First-principles data

compound  symmetry  system  method  cell volume per atom [Å^3/atom]  measured
Ga2PSb  P-4m2  -  PET-OMAD-S (machine-learned potential)  24.0  -
2H-SiC  P63mc  -0.8% biaxial strain in the (0001) plane  PBE+D3(BJ)  10.3  unstrained SiC (P63mc): volume = 10.34 Å³/atom (diffraction)